BaIrSbF (space group P4/mmm) was studied in r²SCAN, at 300 K with vibrations, where its volume at 300 K with vibrations by r2SCAN equals 23.04 Å³ per atom.

Within r²SCAN, at 300 K with vibrations, α-F2Pb is found to have a volume at 300 K with vibrations by r2SCAN of 16.26 Å³ per atom. In experiments on it, the volume is 15.91 Å³/atom (diffraction).

Within r²SCAN, at 300 K with vibrations, VRuRhZn (space group P4/nmm) is found to have a volume at 300 K with vibrations by r2SCAN of 13.36 Å³ per atom.

Within r²SCAN, at 300 K with vibrations, ZrPtSn (space group F-43m) is found to have a volume at 300 K with vibrations by r2SCAN of 21.77 Å³ per atom.

OTeZr (space group P4/nmm) was studied in r²SCAN+rVV10, at 300 K with vibrations, where its volume at 300 K with vibrations by r2SCAN equals 20.14 Å³ per atom.

Ag3O4S (space group Fm-3m) was studied in r²SCAN+D4, at 300 K with vibrations, where its volume at 300 K with vibrations by r2SCAN equals 13.84 Å³ per atom.

Within r²SCAN+rVV10, at 300 K with vibrations, trigonal F6Li2Zr is found to have a volume at 300 K with vibrations by r2SCAN of 11.05 Å³ per atom. Experimentally, it has a volume of 11.09 Å³/atom (diffraction).

Pt4Ru4Sb (space group Cmmm) was studied in r²SCAN, at 300 K with vibrations, where its volume at 300 K with vibrations by r2SCAN equals 16.00 Å³ per atom.

Within r²SCAN, at 300 K with vibrations, PbFCl-type FLaSe is found to have a volume at 300 K with vibrations by r2SCAN of 20.94 Å³ per atom.

Within r²SCAN+rVV10, at 300 K with vibrations, Cs2F6PdZn (space group Fm-3m) is found to have a volume at 300 K with vibrations by r2SCAN of 15.88 Å³ per atom.

Within r²SCAN, at 300 K with vibrations, AuF6Li (space group R-3) is found to have a volume at 300 K with vibrations by r2SCAN of 12.75 Å³ per atom.

Within r²SCAN+rVV10, at 300 K with vibrations, F6Rb2Si (space group Fm-3m) is found to have a volume at 300 K with vibrations by r2SCAN of 16.55 Å³ per atom.